DFT results

At the AM05 level, SrNiPtZn2 (Cmcm, No. 63) shows a volume per atom of 18.2 Å3/atom.

At the PET-OMAD-S (machine-learned potential) level, Cs2Sr2BiAs (P4mm, No. 99) shows a volume per atom of 44.0 Å3/atom.

According to HSE06, AlGa11 (Cm, No. 8) has a volume per atom of 22.3 Å3/atom.

At the HSE06 level, CrB-type titanium monoboride shows a volume per atom of 10.4 Å3/atom. As measured, TiB (Pnma) has a volume of 10.67 Å³/atom (diffraction).

At the HSE06 level, ordered In0.5Al0.5P0.75As0.25 (R3m, No. 160) shows a volume per atom of 23.6 Å3/atom.

According to r2SCAN, silicon (Ia-3, No. 206) (-2% (001) biaxial strain) has a volume per atom of 17.8 Å3/atom. Experiment gives unstrained Si (Ia-3) a volume of 18.26 Å³/atom (diffraction).

At the r2SCAN level, chalcopyrite copper indium telluride shows a volume per atom of 30.3 Å3/atom. Experiment gives it a volume of 29.33 Å³/atom (diffraction).

At the r2SCAN+rVV10 level, MnHfBr6 (R-3, No. 148) shows a volume per atom of 27.9 Å3/atom.

At the r2SCAN+rVV10 level, Ni3In2Se2 (R-3m, No. 166) (-2.25% (11-20) biaxial strain) shows a volume per atom of 16.4 Å3/atom.

According to PET-OMAD-S+D3(BJ) (machine-learned potential), ZnN6 (P2_1/c, No. 14) (uniaxial strain ∥ [010]: -1.5%) has a volume per atom of 13.3 Å3/atom.

At the PBEsol level, Ta2NbV2 (Amm2, No. 38) shows a volume per atom of 15.8 Å3/atom.

At the Stillinger-Weber (force field) level, greenockite (cadmium sulfide) (uniaxial strain ∥ [0001]: +2%) shows a volume per atom of 25.1 Å3/atom. As measured, unstrained CdS (P63mc) has a volume of 25.12 Å³/atom (diffraction).

According to PBEsol, K5AuI4 (I4/mmm, No. 139) has a volume per atom of 41.8 Å3/atom.

At the r2SCAN+D3(BJ) level, Sn3SeS5 (P3m1, No. 156) (+0.75% (0001) biaxial strain) shows a volume per atom of 23.7 Å3/atom.

According to rVV10, hafnium ditelluride (P6_3mc, No. 186) (-2% (0001) biaxial strain) has a volume per atom of 31.0 Å3/atom.

According to PET-OMAD-S+D3(BJ) (machine-learned potential), hafnium diselenide (R-3m, No. 166) (2 GPa) has a volume per atom of 22.1 Å3/atom.